IrAl2 (P4/mmm); DFT-PBE; volume per atom: 17.3 Å³/atom
Ta2Al3 (P4/m, No. 83); PET-OMat-S (machine-learned potential); volume per atom: 16.5 Å³/atom
K2CuFeF6 (P4/mmm, No. 123); AM05; volume per atom: 14.0 Å³/atom
cubic perovskite RbZnF3 (Pm-3m, No. 221); r2SCAN+D4; volume per atom: 13.8 Å³/atom [experiment: RbZnF3 (P63/mmc): volume 14.50 Å³/atom (diffraction)]
Cs2Cr6O13 (C2/m, No. 12); PBE+U; volume per atom: 13.3 Å³/atom
Ag5InAsO6 (P312, No. 149); SevenNet-0 (machine-learned potential); volume per atom: 13.9 Å³/atom
Ca3VSe4 (Pm-3m, No. 221); DFT-PBEsol; volume per atom: 23.3 Å³/atom
TiTa5Al2C4 (P3m1, No. 156); PET-MAD-S 1.6 (machine-learned potential); volume per atom: 13.1 Å³/atom